## cubic HgCr2Se4 (space group Fd-3m, cubic)
r²SCAN, corrected for spin-orbit coupling results
formation energy: -0.71 eV/atom

## TiNi austenite
PBEsol results
bulk modulus: 177 GPa
experimental value: bulk modulus = 140 GPa (B2)

## tetragonal spinel LiZnNbO4 (space group P4322)
HSE06 results
remark: of the electrons alone, at long wavelengths
refractive index: 1.98
birefringence: 0.0346

## matlockite-type PbBrF
LAK results
formation energy: -1.99 eV/atom

## alpha-Zn3P2
rev-vdW-DF2 results
formation energy: -0.19 eV/atom
experimental value: formation enthalpy = -159.1 kJ/mol (298 K)

## monoclinic Bi2Hg3S2Cl8 (space group C2/m, monoclinic)
BLYP results
calculated least direct gap: 2.34 eV
experimental value: optical gap = 3.26 eV (at an unstated temperature, by optical measurement)

## monoclinic ZrSe3 (space group P21/m, monoclinic)
r²SCANh results
static dielectric constant: 11.0

## Magnéli phase V5O9 (space group P-1)
RPBE results
formation energy: -2.18 eV/atom
experimental value: formation enthalpy = -3380.4 kJ/mol (298 K)

## Ba6Al4(B6O13)(B6O14)(BO3)2 (space group P-1), on the r2SCAN structure
r²SCANh results
calculated band gap: 6.00 eV

## perovskite YTiO3 (space group Pnma)
r²SCAN0 results
remark: without LO-TO splitting
highest zone-center phonon frequency: 702 cm-1
experimental value: highest zone-centre phonon = 650 cm⁻¹ (single crystal, 80 K, polarized Raman scattering)

## olivine-type Tm2ZnS4, r²SCAN-relaxed geometry
G0W0 from PBE results
remark: 4f levels left out
calculated least direct gap: 3.80 eV
experimental value: band gap = 3.6 eV (olivine type)

## SrBi2O6 (space group P-31m)
B3LYP results
calculated least direct gap: 3.05 eV